Simulation summary

[DFT-r2SCAN] AgO [P4₂/m, No. 84]: E_form = -0.14 eV/atom; vs observed: AgO (P21/c): formation enthalpy = -12 kJ/mol (at 298 K)